Simulation summary

Ir2Si3 (P63/mmc) was studied in DFT (r2SCAN), where its formation energy from the elements equals -0.6 eV atom⁻¹.
The (10-11) surface of Pb4Hf3TeO13 (R3m) was studied in DFT (r2SCAN) (remark: may be polar), where its E_surf equals 1.0 J/m².
A (021) slab of In4PtSr (Cmcm) was studied in DFT (r2SCAN), where its work function equals 3.3 eV.
Within DFT (r2SCAN), PtTi2N (Cmcm) is found to have a shear modulus of elasticity of 92 GPa and a Young's modulus of 243 GPa.
GaGd2SbO7 (Imma) was studied in HSE06, on the structure from r2SCAN, where its high-frequency dielectric constant ε_∞ equals 3.98.
Ta2K3O7 (I4/mmm) was studied in DFT (r2SCAN), where its formation energy from the elements equals -2.6 eV atom⁻¹.
In the lab, Os (P63/mmc) shows a shear modulus of 275.2 GPa (single crystal, Hill average of measured single-crystal constants) and a Young's modulus of 675.2 GPa (single crystal, Hill average of measured single-crystal constants). Within DFT (r2SCAN), hcp osmium is found to have a shear modulus of elasticity of 281 GPa and a Young's modulus of 692 GPa.
Within Meep, on r2SCAN+rVV10, BiSc2Te (R-3m) is found to have a wire-grid extinction ratio (ER) at λ = 365 nm of 25.2 dB and a transmission of the wire grid at 365 nm of 66 %.